Simulation summary

At the PBE with harmonic solubility and trapping level, H in W with 10 ppm Ti at 295 °C shows a log10 of the apparent Sieverts' constant in mol/(m³ Pa^½) of -9.14.
According to our DFT code (r2SCAN), GaAs (dopant: Zn, doping density: 10^18.1/cm³, growth: 675 °C at anion share 0.5) (remark: an upper limit) has a log10 of the compensating charge per cm³ of 12.
According to HSE (33% exact exchange) with PBEsol spin-orbit shift, GaSb (dopant: Be, doping density: 10^20.3/cm³, growth: 680 °C at anion share 0.8) has an acceptor level of 0.0107 eV.
At the r²SCAN level, NdNi2Sb2 (Pnma) (no spin) shows a density of 8.49 g/cm³ and a states at Fermi level of 0.36 per eV per atom.
When Ba2ZnO3 (C2/c) is measured, the volume is 17.36 Å³/atom (diffraction). At the r²SCAN level, Ba2ZnO3 (Immm) shows a volume of 18 Å³ per atom.
According to VASP (PBEsol with hybrid band edges), B-doped diamond (C) grown at 1700 °C with a dopant concentration of 10^18.25 cm⁻³ (remark: in holes, at the solubility limit) has a log10 of the doping limit per cm³ of 17.76.
At the PBE level, the L12 CrCo3 (111) surface (Pm-3m, no. 221) shows a work function of 5.0 eV.
At the r²SCAN level, Ruddlesden–Popper K2SrTa2O7 shows a density of 6.16 g/cm³, an energy above competing phases of -44 meV/atom and a cohesive energy of 6.28 eV/atom.
At the r²SCAN level, Er2FeSi2 (C2/m, no. 12) shows a formation energy of -0.7 eV per atom.
According to VASP (mBJ), Ga3InAs4 at +1% strain has a radiative coefficient B of 0.547 10⁻¹⁰ cm³/s, a log10 of the direct electron Auger coefficient Cn of -30.23 cm⁶/s and a height of the lowest X or L valley of 0.471 eV.
According to r²SCAN, ThZnSbN (P4/nmm) has a net magnetic moment of 0.0 μB per atom.
At the r²SCAN level, HoNi4P2 (P42/mnm) shows a formation energy of -0.9 eV per atom.
At the r²SCAN level, NdIr2P2 (P4/nmm, no. 129) shows a formation energy of -1.1 eV per atom.
According to r²SCAN, Pd2Pt3Ga (Cm, no. 8) has a density of 16.06 g/cm³, an energy above competing phases of 39 meV/atom, a cohesive energy of 4.98 eV/atom and a states at Fermi level of 0.87 per eV per atom.
According to r²SCAN, ErNiIn2 (Cmcm, no. 63) (remark: 4f moments left out) has a net magnetic moment of 0.0 μB per atom.
According to r²SCAN, LiTa2CS2 (P-3m1, no. 164) has a formation energy of -1.2 eV per atom.
At the r²SCAN level, MgPtIn (P-62m, no. 189) shows a density of 9.69 g/cm³, an energy above competing phases of 33 meV/atom, a cohesive energy of 3.91 eV/atom and a states at Fermi level of 0.36 per eV per atom.
At the r2SCAN+rVV10 level, the Heusler YPd2Bi (110) surface shows a surface energy of 1.1 J/m².
At the r²SCAN level, RbGaH2 (Pnma, no. 62) shows a density of 3.28 g/cm³ and a cohesive energy of 2.37 eV/atom.
At the PBE level, the (211) surface of SmRh (Pm-3m) shows a surface energy of 1.2 J/m².
At the r2SCAN+rVV10 level, LiTlSO4 (P63) shows a hole self-trapping energy of 1.19 eV and a depth of the self-trapped hole's level of 2.89 eV.
According to r²SCAN, SmCo2Ni2Sb (Cmmm, no. 65) has a formation energy of -0.2 eV per atom.
At the r2SCAN+rVV10 level, Cs2AgSbF6 (R3m, no. 160) shows a formation energy of -2.5 eV per atom.
According to VASP (PBE-TS), SiHFBr2 has a lattice energy of 42.9 kJ/mol, a molar volume of 77.6 cm³/mol and a density of 2.68 g/cm³.
At the DFT code (r2SCAN) level, ZnO (dopant: Li, doping density: 10^18.3/cm³, growth: 1300 °C at anion share 1) shows a Fermi level at 300 K of 0.162 eV, an acceptor level of 0.234 eV, a log10 of the compensating charge per cm³ of 12.11, a log10 of the solubility per cm³ of 21.21 and a supersaturation of -1.56 eV.
According to DD-r2SCANH with spin-orbit coupling, LiBiO2 (C2/c, no. 15) has a calculated band gap of 2.9 eV.
When PbMgF6 (R-3) is measured, the volume is 13.88 Å³/atom (diffraction). According to r²SCAN, PbMgF6 (R-3, no. 148) has a volume of 14 Å³ per atom.
At the r²SCAN level, CsLi2F3 (Cmc21, no. 36) shows a density of 3.94 g/cm³, an energy above competing phases of 30 meV/atom and a cohesive energy of 4.12 eV/atom.
When Ba2YInTe5 (Cmc21) is measured, the volume is 35.49 Å³/atom (153 K, diffraction). At the r2SCAN+rVV10 level, Ba2YInTe5 (Cmc21, no. 36) shows a volume of 36 Å³ per atom.
At the HSE06 level, actinium nitride (AcN) (P63mc, no. 186) shows a calculated band gap of 0.8 eV.
At the DD-r2SCANH with spin-orbit coupling level, monoclinic yttrium borate shows an excess of the least direct gap over the band gap by DD-r2SCANH of 0.02 eV.
In experiments on Sr2PdO3 (Immm), the density is 6.06 g/cm³ (X-ray density, X-ray powder diffraction). According to r2SCAN+rVV10, Sr2PdO3 (Immm, no. 71) has a density of 6.13 g/cm³, an energy above competing phases of -39 meV/atom and a cohesive energy of 5.15 eV/atom.